Simulation summary

formula  symmetry  system  theory  remark  result  experiment
InGa2As2Sb  P3m1, No. 156  -  PET-OMat-S (machine-learned potential)  -  Voigt–Reuss–Hill shear modulus 25.27 GPa; E_VRH 64.15 GPa; single-crystal elastic constant C11 76.28 GPa; single-crystal elastic constant C12 28.48 GPa; single-crystal elastic constant C13 27.94 GPa; single-crystal elastic constant C33 98.95 GPa  -
ordered BeHg0.5Zn0.5Se2  P3m1, No. 156  -  r2SCAN  -  effective mass of electrons 0.15 m_e  -
ordered NbAs0.25P0.75  Pmm2, No. 25  -  HSE06  without LO-TO splitting  top zone-centre optical mode 394 cm-1  -
V2NbCN2  Imm2, No. 44  -  PBEsol  -  calculated band gap Eg 0.00 eV  -
ordered Zr0.25Ti0.75Si0.5Ge0.5  Pm, No. 6  -  PBEsol  -  incompressibility 145 GPa  -
CdHgZn2S4  I-42m  -  r2SCAN  -  reciprocal of the direction-averaged inverse hole effective mass 0.326 m_e  -
Hf2Pd3Ag  P4mm, No. 99  -  r2SCAN  -  cell volume per atom 17.2 Å³ per atom  -
AgPbBrCl2  Pm  -  PBEsol  -  highest Γ-point phonon frequency of the simulation cell 215.2 cm-1; excess enthalpy over a mechanical mixture of Pm AgPbBr3 and Pm AgPbCl3 -2.005 meV atom⁻¹  -
NaIn2I3  Immm, No. 71  -  HSE06  -  calculated Eg^dir 2.497 eV  -
AgGa3As2Se2  P-4m2, No. 115  -  v2-sregTM  -  calculated band gap Eg 0.37 eV  -
Ba2CuAuO4  P4/mmm  -1% biaxial strain in the (100) plane  PBEsol  without LO-TO splitting  top zone-centre optical mode 605 cm-1  -
Ti3MoGe2  P-3m1, No. 164  -  r2SCAN  -  phonon-limited in-plane resistivity ρab at room temperature 88.64 μΩ-cm; c-axis ρe-ph at room temperature 42.34 μΩ-cm; electron-phonon coupling parameter 0.689; conduction-electron mean free path at room temperature 2.433 nm  -
Li2CN2  I4/mmm  -  PBEsol  -  cell volume per atom 11.7 Å³ per atom  volume 11.78 Å³/atom (diffraction)
ordered Mg0.5Zn0.5O  P4/mmm, No. 123  3/3 superlattice  PBEsol  -  mean κ_lat (T = 300 K) 11.42 W/m-K; lattice thermal conductivity κ⊥ (normal to c) at room temperature 12.79 W/m-K; c-axis κ_lat at room temperature 8.664 W/m-K; average lattice thermal conductivity of the isotopically pure crystal at room temperature 11.60 W/m-K  -
orthorhombic NaBF4  -  at p = 4.5 GPa  r2SCAN  without LO-TO splitting  top zone-centre optical mode 1131 cm-1  -
ζ′-Au5Sn  -  -  r2SCAN+SOC  -  calculated band gap Eg 0.00 eV  band gap 0 eV (a metal, no gap)